Simulation summary

a Pd3Au4Cu(010) slab (space group No. 12) (8.0 Å thin film) was studied in LDA (remark: doubtful: the k-mesh, or the interpolation on it, may be too coarse), where its E_vac − E_F equals 5.51 eV. Ba2Si (dibarium silicide) (space group No. 62) was studied in PET-OMat-S (machine-learned potential), where its atomic volume equals 39.1 Å³ per atom. Within r2SCAN+D4, a 2D sheet of AsSeCl (space group No. 186) (1 layer thick) (remark: doubtful) is found to have an electron affinity χ of 5.31 eV. laurionite-type HPbOI was studied in RS-DDH, where its calculated largest energy gap near the Fermi level equals 4.018 eV and its calculated E_LUMO − E_HOMO equals 4.018 eV. Within LDA, a sheet of Sc2BiSbTe6 (space group Pm) (1 layer) (remark: doubtful) is found to have an electron affinity χ of 4.85 eV. Within LDA, a ScNi2Sb(10-10) slab (space group No. 194) (3.6 Å thin film) (remark: doubtful: it includes the strain energy of another functional's geometry) is found to have a specific surface energy of 2.10 J/m². RbAlSe2 (space group No. 15) was studied in TPSS, where its conduction-band effective mass equals 0.29 m0. a Fr2ThI6(10-10) slab (space group No. 164) (14.5 Å thin film) was studied in HSE06, where its mean nearest-neighbour (NN) spacing equals 3.288 Å, its vertical distance between the film's topmost and bottommost nuclei equals 12.51 Å and its minimum interatomic distance equals 3.037 Å. Within r²SCAN, a Nb atom occupying a Sc lattice site in ScAg3Al2 (space group No. 194) (1 out of 6) is found to have an a-axis length of 4.496 Å, a cell parameter along the c axis of 11.94 Å, an average distance from the dopant site to its 14 nearest neighbors of 3.001 Å and a relative change in volume per atom of -0.783 %. Sr2SnO4 (space group Cmce) was studied in SevenNet-l3i5 (machine-learned potential), where its atomic volume equals 15.4 Å³ per atom. NbPt2 (space group Immm) was studied in optPBE-vdW, where its density of electronic states g(E) within roughly 0.4 eV on either side of the Fermi level equals 0.568 states/eV per atom. Within r²SCAN, a Co4Ni(010) slab (space group No. 71) (7.0 Å thin film) is found to have a density of electronic states g(E) within roughly 0.2 eV on either side of the Fermi level of 0.894 states/eV per atom, a spin polarization around the Fermi energy of -66.58 % and a largest atomic spin magnetic moment of 2.001 Bohr magnetons. An Au atom occupying a Cu lattice site in La2Cu2Ga (space group No. 12) (1 out of 14) was studied in mBEEF (remark: doubtful: it includes the strain energy of another functional's geometry), where its energy of substitution equals -1.16 eV. a Cs2NaFeH6(11-20) slab (space group No. 164) (9.2 Å thin film) was studied in PBEsol+DMFT, where its highest long-lived on-site d-electron moment in the paramagnetic (PM) phase equals 1.156 Bohr magnetons and its largest equal-time local magnetic moment of any d shell equals 1.647 Bohr magnetons. Within GGA-PBEsol, a neutral In monovacancy (site 1 of 2) in YIn3Te4 (space group No. 166) (32 atoms per supercell) is found to have a density of electronic states g(E) within roughly 0.4 eV on either side of the Fermi level of 0.380 states/eV per atom. A neutral Sn-on-Cl antisite in RbSnCl3 (space group R-3) (30-atom cell) was studied in r²SCAN, where its net magnetic moment of the simulation cell (spin only) equals 1 Bohr magnetons and its largest atomic spin magnetic moment equals 0.316 Bohr magnetons. A neutral Ca monovacancy in Ca2Cu4Zn3Al (space group No. 115) (30-atom supercell, referenced to the pure elements) was studied in r²SCAN, where its defect formation energy equals 3.10 eV. Within r2SCAN+SOC, a Zn atom occupying a Ga lattice site in Ni2AuGa (space group No. 123) (1 out of 8) (remark: doubtful: it includes the strain energy of another functional's geometry) is found to have an energy of substitution of 0.40 eV. a RbZnInAs2(100) slab (space group No. 12) (13.5 Å thin film) was studied in HISS, where its ionisation energy equals 4.17 eV. A (11-20) surface slab of Mg2PbS3 (ca. 8 Å thick, in the ordered crystal's own setting, outermost Pb sites occupied by Sn) was studied in GGA-PBEsol, where its electron affinity χ equals 3.51 eV. A Mn atom occupying a Mo lattice site (next to 2 Mo and 6 Ta) in TaMo2 (space group No. 164) (1 out of 24) was studied in GGA-PBEsol, where its energy of substitution equals 0.29 eV. A Nb atom occupying a vanadium lattice site in a sheet of VPtSe4 (1 out of 6) was studied in PET-OMat-S (machine-learned potential), where its energy of substitution equals -0.38 eV. A neutral Ca monovacancy (next to 9 Ca and 3 La) in Ca3La2 (space group No. 166) (35 atoms per supercell) was studied in r2SCAN+rVV10, where its density of electronic states g(E) within roughly 0.4 eV on either side of the Fermi level equals 1.283 states/eV per atom. a ZrTi4(001) slab (space group No. 87) (8.3 Å thin film) was studied in HSEsol, where its density of electronic states g(E) within roughly 0.2 eV on either side of the Fermi level equals 1.224 states/eV per atom. A Cd atom occupying an In lattice site (7-fold site) in Pt3In4 (space group No. 166) (1 out of 16) was studied in OFR2, where its density of electronic states g(E) within roughly 0.4 eV on either side of the Fermi level equals 0.408 states/eV per atom. Within r2SCAN+rVV10, NbC (space group P-6m2) is found to have an atomic volume of 11.5 Å³ per atom. As measured, NbC (Fm-3m) has a volume of 11.16 Å³/atom (diffraction). Within GGA-PBEsol, Y6SnP2S3 (space group No. 2) is found to have a density of electronic states g(E) within roughly 0.4 eV on either side of the Fermi level of 0.309 states/eV per atom. The (100) surface of Nb3Ge2 (space group P4/mbm) (3.4 Å film) was studied in GGA-PBEsol, where its E_vac − E_F equals 4.42 eV. Within optB88-vdW, ZrNbGe2Sb2 (space group P4mm) is found to have a density of electronic states g(E) within roughly 0.4 eV on either side of the Fermi level of 0.315 states/eV per atom. Within HSE06, BaSrCa2Pt (space group No. 123) is found to have a density of electronic states g(E) within roughly 0.4 eV on either side of the Fermi level of 0.660 states/eV per atom. Within HSE06, In3Ga3N5As (space group No. 8) is found to have a density of electronic states g(E) within roughly 0.4 eV on either side of the Fermi level of 0.047 states/eV per atom. Co4Ni2Zn2C (space group No. 123) was studied in GGA-PBEsol, where its density of electronic states g(E) within roughly 0.4 eV on either side of the Fermi level equals 1.043 states/eV per atom, its spin polarization around the Fermi energy equals -53.62 % and its largest atomic spin magnetic moment equals 1.538 Bohr magnetons.